When Na2HgO2 (I4/mmm) is calculated with HSE06, the calculated least direct gap is 3.15 eV, the density is 5.92 g/cm³ and the energy above competing phases is -134 meV/atom.
When ordered CuGa0.5Al0.5Te2 (I-42m) is calculated with HSE06, the calculated least direct gap is 1.12 eV, the density is 5.52 g/cm³ and the energy above competing phases is 11 meV/atom. In experiments on CuGa0.5Al0.5Te2 (alloy, I-42d), the band gap is 1.45 eV (nanostructure).
When Tl2Mn2ThSe5 (C2/m) is calculated with HSE06, the calculated least direct gap is 2.18 eV.
We ran HSE06 on Hg2SbF7 (C2/m) and found that its calculated least direct gap is 4.10 eV.
When Na2Nb2TeS3 (R3m) is calculated with HSE06, the calculated least direct gap is 0.90 eV.
When CaHgO2 (R-3m) is calculated with r2SCAN+rVV10, the calculated least direct gap is 3.26 eV.
We ran r2SCAN+rVV10 on KGaI2Br2 (Cc) and found that its calculated least direct gap is 3.51 eV.
When SrThNb2O8 (C2) is calculated with HSE06, the calculated least direct gap is 5.48 eV.